We ran r²SCAN on orthorhombic Pd5Sn2 (No. 62) and found that its atomic volume is 16.4 Å3/atom. In the lab, BaFeF5 (P21/c) shows a volume of 15.30 Å³/atom (diffraction). When orthorhombic BaFeF5 (No. 19) is calculated with r²SCAN+rVV10, the atomic volume is 13.8 Å3/atom.